Simulation summary

MACE-MPA-0 (machine-learned potential) run on Ti₂SiCrC₄ (P3m1, no. 156) finished: B0 = 137 GPa
LDA run on CB₄Cl₆O (R3m, no. 160) finished: mh* (harmonic average over directions) = 4.615 m₀
B3PW91 run on In₃AlAs₂Sb₂ (P4̄m2, no. 115), +2.4% uniaxial strain parallel to [100] finished: calculated band gap = 0.65 eV
HSE06 run on Sn₂HfF₈ (C2/m, no. 12) finished: calculated band gap = 5.06 eV
r2SCAN run on KPH (P1, no. 1), -3% uniaxial strain parallel to [100] (remark: doubtful: it relaxed to a cell whose proportions differ from the given one's by over 8%) finished: V/N = 24.9 Å³ per atom
HSE06 run on famatinite-type In₀.₇₅Ga₀.₂₅As (I4̄2m, no. 121), -3% uniaxial strain parallel to [001] finished: calculated minimum direct energy gap = 0.498 eV; vs expt.: unstrained In0.75Ga0.25As (alloy, F-43m): band gap = 0.57 eV (13 K, photoluminescence)
SevenNet-0 (machine-learned potential) run on BiAlCl₆ (R3̄, no. 148) finished: minimum optical phonon frequency ω_min at the Γ point (imaginary modes negative) = 51.42 cm⁻¹
r2SCAN+D3(BJ)-ATM run on C16H10ZnN4S4 (C2), +2% biaxial strain in the (010) plane finished: V/N = 12.3 Å³ per atom